We ran PBEsol on Hf2ZrSe5S (space group Cm) and found that its mean atomic volume is 24.1 Å³/atom.

When HfTi2 (space group #191) is calculated with r2SCAN+SOC, the mean atomic volume is 18.8 Å³/atom.

We ran HSE06 on BaTeSe2 (space group #99) and found that its mean atomic volume is 31.7 Å³/atom.

When InGa2B2Sb5 (space group #160) (at 1.5 gigapascals) is calculated with HISS, the mean atomic volume is 24.5 Å³/atom.

We ran MS-PBEl on rock-salt TiC (space group Fm-3m) and found that its mean atomic volume is 10.2 Å³/atom. In experiments on TiC (Fm-3m), the volume is 10.13 Å³/atom (diffraction).

When Na2K (space group #194) is calculated with rev-vdW-DF2, the mean atomic volume is 47.8 Å³/atom. In experiments on Na2K (P63/mmc), the volume is 49.76 Å³/atom (diffraction).

We ran r2SCAN on Ta7Mo (space group #65) and found that its mean atomic volume is 17.7 Å³/atom.

We ran PET-OMAD-S+D3(BJ) (machine-learned potential) on RuIn3 (space group #136) (under biaxial strain of +2% in the (110) plane) and found that its mean atomic volume is 21.9 Å³/atom.